Computed values

crystal, space group, case, theory, remark, result, lab value
Au3AsTe4, I-42m, -, HSE12s, -, electronic density of states near the Fermi level (within about 0.2 eV) 0.201 states/eV per atom, -
ordered Sn0.5Si0.5O2, I-4, "+4.5% (001) biaxial strain, out-of-plane dimension fixed", GAM, -, theoretical minimum vertical band gap 3.115 eV, -
Rb2AuF, R-3m, -, SevenNet-l3i5 (machine-learned potential), -, lowest zone-center optical phonon frequency (negative if imaginary) 45.97 1/cm, -
LaRhAs, I41md, -0.75% biaxial strain in the (001) plane, HSE06, -, atomic volume 21.6 Å³ per atom, unstrained LaRhAs (I41md): volume = 21.84 Å³/atom (diffraction)
SnZn2AuBa, I4mm, -, vdW-DF-C09, -, atomic volume 23.4 Å³ per atom, -
ScZnRhO4, Imma, +1.5% biaxial strain in the (100) plane, PBEsol, doubtful, "orientationally averaged electronic relative permittivity ε_r,∞ 6.226; orientationally averaged refractive index in the long-wavelength limit 2.495", -
Co3Ta, Fmmm, -, r2SCAN, -, net spin moment 0.74 μB/atom, -
Sn2AlTaO6, R-3, on the lattice of Pb2AlTaO6, PBEsol, -, average nearest-neighbor distance 2.068 Å; Sn-site bond length averaged over the 12 nearest neighbours 2.773 Å, -
ZrAg3KSe4, P-43m, -, AM05, without LO-TO splitting, highest Γ-point phonon frequency 286 1/cm, -
Al4SrO7, C2/c, -, CAM-B3LYP, -, theoretical minimum vertical band gap 8.849 eV, "Al4SrO7 (C2/c): optical gap = 5.11 eV (powder, doped with 15% Dy3+, combustion synthesis, UV absorption)"
AuAgCo4Hf2, I4/mmm, -, PET-OMat-S (machine-learned potential), -, aggregate shear-wave velocity V_S 2.589 km s⁻¹; Debye characteristic temperature from elastic data 353.1 K, -
V5Mg, Cmmm, on the lattice of V5Al, PET-MAD-S 1.6 (machine-learned potential), without LO-TO splitting, highest Γ-point phonon frequency 411 1/cm, -
SnPd2Ag, P4/mmm, -, rSCAN, doubtful: it includes the strain energy of another functional's geometry, alloy formation enthalpy from the Pm-3m parent compounds Pd3Sn and Ag3Sn -13.24 meV atom⁻¹, -
AuKCsCl, R3m, -, PBEsol, -, static dielectric constant ε_0 6.4, -
SnAg2Ba, R-3m, -, SevenNet-0 (machine-learned potential), without LO-TO splitting, highest Γ-point phonon frequency 101 1/cm, -
InCo2Ge2, P-3m1, -, LDA, -, electronic density of states near the Fermi level (within about 0.2 eV) 0.342 states/eV per atom, -